First-principles data

DFT (PBE) run on InAlO3 [Cm] finished: electron effective mass = 0.26 m₀
DFT (PBEsol) run on MoGeSi [Fdd2, orthorhombic], (010) surface, film 6.6 angstroms in thickness finished: work function Φ = 4.3 eV
r2SCAN meta-GGA run on Au5CuSn6 [C2/m, monoclinic], (100) surface, film 6.6 angstroms in thickness (remark: doubtful) finished: density of states N(E) averaged over approximately EF ± 0.2 eV = 0.300 states/eV per atom
DFT (PBE) run on BaNiS2 [P4/nmm], (100) surface, 8.7 Å film finished: work function Φ = 3.9 eV
HSE06@PBE run on rutile GeO2 [P4_2/mnm, tetragonal], (100) surface, film 11.1 angstroms in thickness finished: IP = 9.8 eV
PBE+D3(BJ) run on CuPt-ordered In2PAs [R3m, rhombohedral], (11-20) surface, film 8.5 angstroms in thickness finished: calculated minimum vertical band gap = 1.079 eV
DFT-LDA run on SnGeO4 [I41md] finished: calculated band gap = 0.6 eV
PBEsol+U run on TiSiO4 [Cmmm, orthorhombic], (100) surface, film 9.4 angstroms in thickness finished: IP = 7.6 eV
DFT-LDA run on TaWSe4 [P-6m2, hexagonal], Mo(W), 1 out of 4 finished: density of states N(E) averaged over approximately EF ± 0.4 eV = 0.366 states/eV per atom
DFT (PBEsol) run on CuPt-ordered InGaSb2, (11-20) surface, film 4.5 angstroms in thickness finished: CBM depth below vacuum = 3.8 eV
DFT (PBEsol) run on Ge3SSeTe [P3m1, trigonal], (11-20) surface, film 7.9 angstroms in thickness finished: IP = 4.8 eV
DFT-LDA run on Ni2Ge [P6_3/mmc, hexagonal], (10-10) surface, film 13.8 angstroms in thickness finished: work function Φ = 4.8 eV
DFT (PBEsol) run on In, (0001) film, roughly 8 Å in thickness, outermost In sites occupied by Ag finished: density of states N(E) averaged over approximately EF ± 0.2 eV = 0.362 states/eV per atom
DFT (PBEsol) run on SnSi4C5 [R3m, rhombohedral], Sb(Si) (site 2 of 4), 1 out of 12 (remark: doubtful) finished: total spin magnetic moment of the cell = 0.312 μB, maximum site-projected spin moment = 0.034 μB
r2SCAN meta-GGA run on Cd8S7Se [Cmmm, orthorhombic], V(Cd)^{×} (site 4 of 4), calculated in a cell of 32 atoms (remark: doubtful: the moment doesn't fit the electron count, so bands are partly filled on this k-mesh) finished: total spin magnetic moment of the cell = 1.674 μB, maximum site-projected spin moment = 0.141 μB
RPBE run on Li2GeO3 [Cmc2_1, orthorhombic], (100) surface, film 4.8 angstroms in thickness finished: CBM depth below vacuum = 2.1 eV
SevenNet-l3i5 (machine-learned potential) run on Pd2GeSi [Pmn2_1, orthorhombic] finished: arithmetic mean of the Voigt and Reuss shear moduli = 29.81 GPa, VRH Young's modulus = 83.35 GPa
DFT (PBE) run on hcp Ru [P6_3/mmc, hexagonal], (0001) surface, film 8.5 angstroms in thickness finished: work function Φ = 5.0 eV; vs measured: work function = 5.51 eV ((0001) face)
r2SCAN meta-GGA run on Al5InGa2P6As2 [P1, triclinic] finished: average distance from Al to its 4 nearest neighbors = 2.396 angstrom
DFT (PBE) run on CuNiTe2 [P-3m1], (10-10) surface, 3.6 Å film finished: mean distance to the closest neighbouring atom = 2.622 angstrom, geometric slab thickness excluding atomic radii = 2.100 angstrom, minimum nearest-neighbour distance = 2.609 angstrom
DFT-LDA run on 2H-WSSe [P63mc] finished: calculated band gap = 0.8 eV; vs measured: WSSe (P3m1): optical gap = 1.89 eV (film, 1 layer, 4 K, reflectance contrast and photoluminescence)
SevenNet-l3i5 (machine-learned potential) run on Cd2Zn3Te5 [I-4m2, tetragonal] finished: E_f = -0.5 eV per atom
EAM (force field) run on CoPtNi [P3m1, trigonal] finished: average volume per atom = 12 Å3/atom
r2SCAN meta-GGA run on NbNiSi [F-43m, cubic], (110) surface, film 6.0 angstroms in thickness finished: work function Φ = 4.6 eV